First-principles data

formula & space group & case & method & remark & result & measured \\
\hline
RuScLa₂O₆ & Fm3̄m & - & rSCAN & doubtful: it includes the strain energy of another functional's geometry & formation energy per atom -3.03 eV/atom & - \\
FePtNi$_2$ intermetallic & #187 & -2.4% [1$\bar{1}$00] uniaxial strain & GGA-PBE & - & lattice parameter a 2.595 Å; c lattice constant 8.419 Å; theoretical density 12.24 g/cc; mean nearest-neighbour distance 2.507 Å; distance from iron to the closest atom in its first coordination shell 2.478 Å; longest center-to-vertex distance in the Fe coordination polyhedron 2.664 Å & - \\
L10 MnPt & - & (110) plane strained biaxially by -0.5% & GGA-PBEsol & not the ground state & out-of-plane strain ε$_⊥$ for the (110) orientation 0.550 % & - \\
NaGe5 & P-421m & -2% uniaxial strain along [110] & MACE-MPA-0 (machine-learned potential) & - & strain energy E$_s$ 2.435 meV/atom; stress along the uniaxial loading direction (positive for tension) -1.792 GPa & - \\
tetragonal ScKRb$_2$F$_6$ & - & - & LDA & - & mean atomic volume 16.7 Å3/atom & volume = 18.27 Å³/atom (240 K, diffraction) \\
PtSTe & Cm & - & r²SCAN & - & density of states N(E) averaged over approximately E$_F$ ± 0.4 eV 0.252 states/eV per atom & - \\
Ag$_2$AuSn intermetallic & #156 & under an applied pressure of 8 GPa & LDA & - & density of states N(E) averaged over approximately E$_F$ ± 0.4 eV 0.304 states/eV per atom & - \\
MnFe$_3$ intermetallic & #166 & - & MEAM (force field) & without LO-TO splitting & highest phonon wavenumber at q = 0 (without LO–TO splitting) 277 cm^-1 & - \\
WC-type NbN & - & +1% strain along [0001], no Poisson relaxation & r²SCAN & - & lowest q = 0 optical phonon frequency ν$_{opt}$ (minus sign if imaginary) 510.8 cm^-1 & - \\
HfPd2Te4Se2 & P3m1 & - & LDA & - & density of states N(E) averaged over approximately E$_F$ ± 0.2 eV 0.483 states/eV per atom & - \\
sodium nickel selenide NaNiSe$_2$ & #15 & - & HSE & - & theoretical band gap E$_g$ 0.00 eV & - \\
B1 HfN & - & - & GGA-PBE & - & mean atomic volume 11.7 Å3/atom & volume = 11.53 Å³/atom (diffraction) \\